Calculated properties

Crystal & Space group & Case & Method & Remark & Calculated band gap [eV] & measured \\
\hline
TlCoCl3 & Pm-3m & - & r2SCAN+U+rVV10 & - & 3.0 & - \\
Hf3Bi & P-3m1 & - & r2SCAN+rVV10 & - & 0.0 & - \\
Mg2Fe2O5 & Cmcm & - & r2SCAN+U & - & 2.1 & - \\
BaNi2Sn2 & I4/mmm & - & r2SCAN & - & 0.0 & - \\
Rb2HgSe2 & Ibam & - & r2SCAN & - & 1.7 & - \\
NaTl2VSe4 & I-42m & - & r2SCAN+rVV10 & - & 1.4 & - \\
ThNiSi & I4_1md & - & BEEF-vdW & - & 0.0 & - \\
CaGeF6 & Pna2_1 & - & HSE06 & - & 8.8 & - \\
Mg(OH)Cl & P6_3mc & - & r2SCAN+D3 & - & 5.2 & - \\
Li11Sm3Os2 & P4/mmm & - & r2SCAN & 4f levels left out & 0.0 & - \\
Cs2AgAuC4 & I4/mmm & - & HSE06 & - & 3.2 & - \\
CaCu3Ga2Ru2O12 & C2/m & - & r2SCAN & - & 0.1 & - \\
Lu2I2BrCl3 & C2 & - & r2SCAN+rVV10 & - & 3.8 & - \\
CsBi2CdO6 & P2 & without spin polarization & r2SCAN+rVV10 & - & 0.5 & - \\
YCo5 & Cmmm & - & r2SCAN & - & 0.0 & - \\
Eu3PbO & Pm-3m & - & r2SCAN+rVV10 & - & 0.0 & - \\
KCu2H3O2(SeO4)2 & C2/m & - & r2SCAN & - & 1.1 & - \\
NaMn4SbSe3 & Imm2 & - & r2SCAN & - & 1.2 & - \\
Cu2HgI4 & I-4 & - & HSE06 & - & 1.7 & Cu2HgI4 (I-42m): band gap = 1.96 eV (film, optical measurement) \\
LaB2O4Cl & P-1 & - & HSE06 & - & 6.7 & - \\
LaLu3O6 & P6_3/m & - & r2SCANh & - & 5.0 & - \\
Cs2InIO6 & Fm-3m & - & r2SCAN+rVV10 & - & 0.0 & - \\
CaCN2 & R-3m & - & HSE06 & - & 4.8 & - \\
NaTlBr2 & I4_1/amd & - & HSE06 & - & 3.4 & - \\
BaCaP2O6 & P312 & - & HSE06 & - & 6.2 & - \\
LiTlHgSe2 & I-4m2 & - & r2SCAN & - & 1.3 & - \\
LiBeB3N4 & Pm & - & r2SCANh & - & 4.8 & - \\
Na2ScInBr6 & Cmc21 & - & HSE06 & - & 2.5 & - \\
K2NaGaAs2 & Ibam & - & HSEsol & - & 1.6 & - \\
NaLiS & P4/nmm & - & HSE06 & - & 4.2 & - \\
SrBCCl & Cmce & - & r2SCAN & - & 0.9 & - \\
CsF3 & R-3m & - & PBE0 & - & 5.2 & - \\